Calculated properties

Formula & Space group & System & measured & Method & Remark & Result \\
\hline
tetragonal LaSc$_2$S$_4$I & No. 123 & in the unit cell of LaSc$_2$S$_4$Br & - & WC & - & calculated E$_g$ 0.67 eV \\
Hf3CN2 & Cmcm & - & - & PET-OMat-S (machine-learned potential) & - & bulk elastic modulus 249 GPa \\
B2 AgF & - & -2% equibiaxial strain in (001) & unstrained AgF (Fm-3m): zone-centre TO phonon = 176 cm⁻¹ (low temperature) & PET-OMat-S (machine-learned potential) & without LO-TO splitting & highest phonon wavenumber at q = 0 (without LO–TO splitting) 145 cm^-1 \\
trigonal Cd$_4$Se$_3$Te & No. 156 & - & - & r²SCAN & - & ΔH$_f$ -0.70 eV per atom \\
cubic MnSe$_2$ (manganese selenide) & No. 205 & - & MnSe2 (cubic, Pa-3): ordered moment = 5 μB (for Mn, 4.2 K) & PBEsol & not the ground state & near-Fermi-level density of states (DOS, window half-width ≈ 0.4 eV) 0.735 states/eV per atom; spin polarization P close to the Fermi level -86.81 %; highest spin moment of any atom 1.113 μB \\
TiV2WN4 & Pmm2 & +1.6% biaxial strain in the (001) plane & - & PET-OMat-S (machine-learned potential) & - & average volume per atom 9.6 Å^3/atom \\
zincblende MgS & - & ε_[111] = +1.5%, uniaxial & - & r²SCAN & - & E$_{strain}$ 1.203 meV/atom; tension-positive uniaxial stress 1.246 GPa \\
trigonal AgAuI$_2$ (silver gold iodide) & No. 156 & - & - & PBEsol & - & calculated minimum direct band gap 0.728 eV \\
monoclinic Ag$_6$S$_2$HCl & No. 5 & - & - & HSE06@PBE & - & calculated minimum direct band gap 2.364 eV \\
monoclinic Pb$_7$S$_6$Se & No. 12 & ε_[001] = +1%, uniaxial & - & r²SCAN & - & maximum first-shell Pb–neighbour separation r$_{max}$ 3.061 angstrom; mean strain normal to the load axis -0.338 % \\
trigonal Se & - & - & smallest direct gap = 1.95 eV (at an unstated temperature) & r²SCAN+rVV10 & - & calculated minimum direct band gap 1.223 eV \\
tetragonal BaZn$_2$PAs & No. 99 & - & - & PET-MAD-S 1.6 (machine-learned potential) & - & single-crystal elastic constant C11 82.73 GPa; single-crystal elastic constant C12 17.73 GPa; single-crystal elastic constant C13 31.11 GPa; single-crystal elastic constant C33 78.35 GPa; single-crystal elastic constant C44 -28.72 GPa \\